Calculated properties

crystal & symmetry & system & measured & functional & remark & result \\
\hline
lutetium niobate & #13 & - & - & MACE-MPA-0 (machine-learned potential) & - & incompressibility 148 GPa \\
titanium monocarbide & #194 & - & TiC (rock-salt, Fm-3m): bulk modulus 242 GPa & PBEsol & - & incompressibility 208 GPa \\
V$_{2}$Se$_{8}$I & #97 & - & - & PET-OMat-S (machine-learned potential) & without LO-TO splitting & ω$_{max}$(Γ) 331 1/cm \\
rock-salt LuS & Fm-3m & -1% biaxial strain in the (110) plane & unstrained LuS (Fm-3m): volume 19.21 Å³/atom (diffraction) & PBE+D3(BJ) & - & average volume per atom 18.4 Å3/atom \\
InAlN$_{2}$ & #122 & - & Al0.5In0.5N (alloy, wurtzite, P63mc): optical gap 2.56 eV (film, sputtered on sapphire, degenerate n-type 10^20-10^21 cm-3, Burstein-Moss shifted) & GW (G0W0@PBE) & - & computed band gap 2.39 eV \\
zincblende gallium(III) nitride & - & +1% uniaxial strain parallel to [111] & unstrained GaN (zincblende, F-43m): band gap 3.3 eV (0 K, direct) & PBEsol & - & computed band gap 1.66 eV \\
Pb$_{3}$HfNb$_{2}$O$_{9}$ & #65 & (100) plane strained biaxially by -1% & - & PET-MAD-S 1.6 (machine-learned potential) & - & average volume per atom 13.4 Å3/atom \\
PbSnSSe & #25 & - & - & optB86b-vdW & - & average volume per atom 27.3 Å3/atom \\
RuPd$_{2}$Pt$_{3}$Si$_{3}$ & #38 & - & - & r2SCAN & - & DOS near E$_{F}$ (about ±0.2 eV) 0.421 states/eV per atom \\
HfGeZrTiO$_{8}$ & #82 & (001) plane strained biaxially by +2.4% & - & PBEsol & - & strain energy 16.70 meV/atom; direction-averaged in-plane stress σ$_{ip}$ (positive for tension) 10.70 GPa \\
Tl$_{2}$VI$_{6}$O$_{18}$ & #2 & - & - & PBE+U & - & magnetic moment per atom 0.04 μB/atom \\
niobium arsenide & #109 & - & bulk modulus 180 GPa (tetragonal, high-pressure XRD) & SevenNet-l3i5 (machine-learned potential) & - & incompressibility 178 GPa \\
indium monotelluride & - & freestanding sheet & - & PBE0@PBE & - & computed smallest direct gap 2.992 eV \\
α-boric oxide & - & - & refractive index 1.648 (hexagonal, at 589 nm, only one index listed), size of the birefringence 0.033 (hexagonal) & PBEsol & - & min. optical phonon freq. at Γ (imag. as negative) 112.1 1/cm; mean clamped-ion dielectric constant 2.894; isotropically averaged refractive index n(λ → ∞) 1.701; linear birefringence (e-ray index minus o-ray index) -0.018 \\
nickel thiophosphate & #12 & (001) plane strained biaxially by -0.75% & - & rVV10 & - & min. optical phonon freq. at Γ (imag. as negative) 108.0 1/cm \\
Sn$_{2}$BiSb$_{3}$Te$_{8}$ & #8 & (100) plane strained biaxially by +1.5% & - & rev-vdW-DF2 & - & longest center-to-vertex distance in the Te coordination polyhedron 3.262 angstrom; out-of-plane strain ε$_{⊥}$ for the (100) orientation -1.672 % \\
InGaS$_{3}$ & #194 & - & - & WC & doubtful: it includes the strain energy of another functional's geometry & ΔH$_{f}$ -0.63 eV/atom \\
SnGeS$_{2}$ & #31 & - & - & rev-vdW-DF2 & - & average volume per atom 22.7 Å3/atom \\
PdPt$_{5}$Ge$_{3}$ & #38 & - & - & PET-MAD-S 1.6 (machine-learned potential) & - & average volume per atom 15.6 Å3/atom \\
SiH & P-3m1 & -3% biaxial strain in the (0001) plane & unstrained SiH (P-3m1): volume 17.15 Å³/atom (diffraction) & r2SCAN+D3(BJ) & - & average volume per atom 15.4 Å3/atom \\
Ge$_{3}$Si & #160 & +1.2% [0001]/[11$\bar{2}$0] shear strain & - & revTPSS & - & strain energy 0.467 meV/atom; τ$_{shear}$ 0.556 GPa \\
La$_{2}$SbF$_{2}$Cl & #99 & - & - & rVV10 & doubtful: the gap is so narrow that the bands may be inverted & electron effective mass 0.15 m_e \\
half-Heusler TiNiGe & #216 & - & TiNiGe (NiTiSi type, Pnma): density 7.11 g/cm³ (293 K, X-ray density, X-ray diffraction) & PBEsol & - & crystallographic density D$_{x}$ 6.807 g/cm³; nearest-neighbor distance averaged over all atoms 2.421 angstrom; length of lattice vector a 5.592 angstrom; average of the 4 shortest interatomic distances from the Ge site 2.421 angstrom \\
tetragonal rutile stannic oxide & - & - & shear modulus 101.8 GPa (rutile), Young's modulus 262 GPa (single crystal, Voigt-Reuss-Hill average of ultrasonic elastic constants), C11 261.7 GPa (cassiterite (rutile structure), 298 K), C12 177.2 GPa (cassiterite (rutile structure), 298 K), C13 156 GPa (single crystal, ultrasonic pulse superposition) & r2SCAN & - & G$_{VRH}$ 98.20 GPa; Young's modulus (Voigt–Reuss–Hill average) 254.4 GPa; C$_{11}$ 254.0 GPa; C$_{12}$ 174.6 GPa; C$_{13}$ 151.9 GPa \\
indium(III) arsenate & #152 & using the InPO$_{4}$ cell parameters & - & HSE06@PBE & - & computed band gap 4.11 eV \\
rhombohedral As1 Br1 Cd2 & R3̄m, No. 166 & - & - & MACE-MPA-0 (machine-learned potential) & - & ΔH$_{f}$ -0.36 eV/atom \\
In$_{2}$GaP$_{3}$ & #44 & - & - & GLLB-SC & - & hole effective mass m$_{h}$* harmonically averaged over directions 0.217 m_e \\
V$_{2}$WN$_{3}$ & #190 & - & - & r2SCAN & doubtful & DOS near E$_{F}$ (about ±0.4 eV) 0.363 states/eV per atom \\
alpha-cuprous aluminum chloride & - & -0.5% uniaxial strain parallel to [001] & unstrained CuAlCl4 (Pna21): volume 25.06 Å³/atom (293 K, diffraction) & PBEsol & - & average volume per atom 24.0 Å3/atom \\
orthorhombic SiS2 & Ibam & at 2 GPa & - & PBE+D3(BJ) & - & min. optical phonon freq. at Γ (imag. as negative) 114.5 1/cm; mean clamped-ion dielectric constant 4.886; isotropically averaged refractive index n(λ → ∞) 2.211 \\
Mo$_{2}$SSe$_{2}$Te & #156 & - & - & LDA & - & min. optical phonon freq. at Γ (imag. as negative) 28.21 1/cm \\
trinickel phosphide & #221 & - & - & PBEsol & - & DOS near E$_{F}$ (about ±0.2 eV) 0.972 states/eV per atom; Fermi-surface average of v$_{F}$ 2.259 10⁵ m/s \\